1T-HfTe2
functional: r²SCAN
volume: 32.5 Å³/atom

zinc-blende BeSe (F-43m)
functional: the study of doping limits (r2SCAN, against HSE06's band edges)
n-type doping limit below the conduction-band bottom: 0.39 eV
p-type doping limit above the valence-band top: -0.69 eV
higher doping limit: 0.39 eV

Rb2PtC4N4 (100) surface (P2_1/c, No. 14)
functional: r2SCAN+rVV10
surface energy: 0.23 J/m2

Ta6Ba3Si4O26 (0001) surface (P-62m, No. 189)
functional: r²SCAN
ionization potential: 5.56 eV

YHf2B6 (P6/mmm), face: (0 0 1)
functional: r²SCAN
surface energy of the lowest termination of (001): 1.58 J/m²
work function of the lowest termination of (001): 3.96 eV

NdNi2Si2 (I4/mmm)
functional: r²SCAN
formation energy: -0.82 eV/atom

hafnium rhodium carbide HfRh3C (Pm-3m, No. 221), (110) surface plane
functional: r2SCAN+rVV10
surface energy: 1.71 J/m2

scandium silicide Sc3Si5 (P-62m, No. 189), (20-21) surface plane
functional: r²SCAN
surface energy: 1.17 J/m2

CsK2HoP2O8 (P-3m1, No. 164)
functional: r2SCAN+rVV10
formation energy: -2.88 eV/atom

tantalum aluminum nitride Ta3Al2N (P4_132, No. 213), (110) surface plane
functional: r²SCAN
work function: 4.23 eV

nickel selenide Ni2Se (Cmcm, No. 63), (100) surface plane, slab: large
functional: RPBE
adsorption energy of H by RPBE: -0.63 eV
adsorption energy of S by RPBE: -2.357 eV
adsorption energy of H less that of S by RPBE: 1.73 eV

intermetallic ZrPt2In7 (I4/mmm, No. 139)
functional: r²SCAN
magnetic moment: 0.00 μB/atom

silver cadmium tin telluride Ag2CdSnTe4 (I-42m, No. 121), start: HSE06
functional: GW (G0W0 from HSE06)
theoretical band gap: 0.79 eV

Ruddlesden-Popper SnBa2O4 (I4/mmm, No. 139)
functional: r²SCAN
volume: 16.4 Å³/atom
experiment: volume = 16.17 Å³/atom (diffraction)

realgar (As4S4) (P21/c), (101) surface
functional: r2SCAN+rVV10
surface energy: 0.19 J/m2

BiAsSe3 (Pnma, No. 62)
functional: DD-RSH-CAM with spin-orbit coupling
theoretical band gap: 1.06 eV